DFT results

## orthorhombic nickel germanide (space group #62)
DFT (PBE) results
cell parameter a: 5.398 Å
b-axis length: 3.484 Å
cell parameter along the c axis: 5.845 Å
density: 7.935 g/cm^3
mean distance to the closest neighbouring atom: 2.355 Å
shortest nearest-neighbor distance: 2.355 Å
experiment: a = 5.4, b = 3.45, c = 5.85 Å (powder, X-ray diffraction, on the paper's own axes)

## monoclinic Al3Ag2Co2 (space group #8), (010) surface, film 7.1 angstroms in thickness
DFT (PBE) results
mean distance to the closest neighbouring atom: 2.454 Å
height difference between the highest and lowest nuclei in the film: 6.198 Å
shortest nearest-neighbor distance: 2.258 Å